Ga3AlN2As2 (space group No. 35), under biaxial strain of -0.5% in the (001) plane by DFT (PBEsol) → volume per atom 16.2 Å3/atom
Cd4Hg2S3Se3 (space group No. 156) by rSCAN (remark: doubtful: the gap is so narrow that the bands may be inverted) → conduction-band effective mass 0.06 m_e
TaMnB4 (tantalum manganese boride) (space group No. 47) by DFT (PBEsol) → crystallographic density D_x 9.233 g/cm3, mean nearest-neighbor separation 1.922 Å, a 3.044 Å, length of lattice vector b 3.173 Å, length of lattice vector c 5.198 Å, average Ta-site bond length (12 nearest neighbors) 2.376 Å
In2AlN3 (indium aluminum nitride) (space group No. 71) by DFT (PBEsol) → bulk modulus B 199 GPa
CoPtNiSi6 (cobalt platinum nickel silicide) (space group No. 156) by MACE-MPA-0 (machine-learned potential) → formation energy from the elements -0.41 eV per atom
Co2Ni3Si10 (cobalt nickel silicide) (space group No. 71), under biaxial strain of -1% in the (001) plane by PET-OMat-S (machine-learned potential) → strain energy 1.812 meV per atom, mean biaxial stress (tension positive) -2.345 GPa
Co10As4P (space group No. 166) by DFT (PBE) → volume per atom 12.7 Å3/atom
VN (vanadium nitride) (space group No. 139), lattice fixed to that of CrN by DFT (PBEsol) → calculated energy gap 0.00 eV [measured: unstrained VN (NaCl type, Fm-3m): band gap = 0 eV (a metal, no gap)]
Cu2In2S3Se (space group No. 5), ε_[010] = +0.5%, uniaxial by DFT (PBEsol) (remark: without LO-TO splitting) → highest-frequency Γ mode without LO–TO splitting 310 1/cm
A15 Mo3Ge by PET-OMAD-S (machine-learned potential) → volume per atom 14.8 Å3/atom
khatyrkite (Al2Cu), under 9 GPa by PET-MAD-S 1.6 (machine-learned potential) → volume per atom 13.5 Å3/atom [measured: Al2Cu (I4/mcm) at ambient pressure: volume = 14.96 Å³/atom (diffraction)]
CaOsS3 (calcium osmium sulfide) (space group No. 140) by BLYP → formation energy from the elements -0.70 eV per atom
MgZn4O5 (space group R3m) by revPBE+D3(BJ) → volume per atom 12.1 Å3/atom
Ag3Br2I (space group No. 187) by SevenNet-0 (machine-learned potential) (remark: without LO-TO splitting) → highest-frequency Γ mode without LO–TO splitting 121 1/cm
CaGeCrO4 (space group Pnma) by PBE+U → a 11.31 Å, length of lattice vector b 6.572 Å, length of lattice vector c 5.227 Å
Bi2ScAlO6 (bismuth scandium aluminum oxide) (space group No. 123), under 4 GPa by DFT (PBEsol) → calculated lowest direct band-gap energy E_dir 1.016 eV
GaVO4 (space group P-421m) by DFT (PBEsol) → formation energy from the elements -2.10 eV per atom
Zr2TaTiSe8 (zirconium tantalum titanium selenide), atomically thin sheet by DFT-LDA (remark: doubtful) → electron work function 5.32 eV
AgF2 (silver fluoride) (space group No. 225) by PET-MAD-S 1.6 (machine-learned potential) (remark: doubtful: it includes the strain energy of another functional's geometry) → E − E(Pbca) 129.8 meV per atom
PtNiAl3 intermetallic (space group No. 156) by DFT (PBE) → lowest q = 0 optical phonon frequency ν_opt (minus sign if imaginary) 142.0 1/cm
InGaS3 (indium gallium sulfide) (space group No. 12) by SevenNet-l3i5 (machine-learned potential) (remark: without LO-TO splitting) → highest-frequency Γ mode without LO–TO splitting 351 1/cm
KLaNbRuO6 (space group No. 216), ε_[111] = -1.5%, uniaxial by r2SCAN meta-GGA (remark: doubtful) → net spin moment 0.10 Bohr magnetons per atom
Mg3Cu3S5Se (space group No. 156) by PET-OMat-S (machine-learned potential) → formation energy from the elements -0.72 eV per atom
NaCsGeCl6 (space group No. 216), under biaxial strain of +0.8% in the (110) plane by CHGNet 0.3.0 (machine-learned potential) → volume per atom 31.5 Å3/atom
Al2B4N3Sb3 (space group No. 38) by DFT-LDA → volume per atom 15.6 Å3/atom
La2Rh2In intermetallic (space group No. 127), lattice fixed to that of La2Rh2Cd by DFT (PBEsol) → calculated energy gap 0.00 eV
PbGe4Se2Te3 (space group No. 8) by DFT (PBEsol) → volume per atom 25.6 Å3/atom
BaCaTi2O6 (barium calcium titanium oxide) (space group No. 99), ε_[110] = +1%, uniaxial by DFT (PBE) → calculated energy gap 1.64 eV
BaSrCd4As4 (space group P-3m1) by PET-OMat-S+D3(BJ) (machine-learned potential) → volume per atom 26.2 Å3/atom
HgZnS2 (mercury zinc sulfide) (space group No. 160), under 2 GPa by DFT (PBE) → lowest q = 0 optical phonon frequency ν_opt (minus sign if imaginary) 36.90 1/cm
body-centered cubic V by DFT-LDA → DOS within ~0.2 eV of E_F 1.669 states/eV per atom, Fermi velocity averaged over the Fermi surface 4.225 10⁵ m/s, VRH shear modulus G 24.84 GPa, Hill Young's modulus E_H 71.68 GPa, C11 313.5 GPa, C12 158.7 GPa [measured: shear modulus = 47 GPa (300 K), Young's modulus = 128 GPa (293 K), C11 = 229 GPa (bcc), C12 = 119 GPa (bcc)]
TiInP2 (titanium indium phosphide) (space group No. 123), lattice fixed to that of ScInP2 by r2SCAN meta-GGA → mean nearest-neighbor separation 2.692 Å, average Ti-site bond length (6 nearest neighbors) 2.716 Å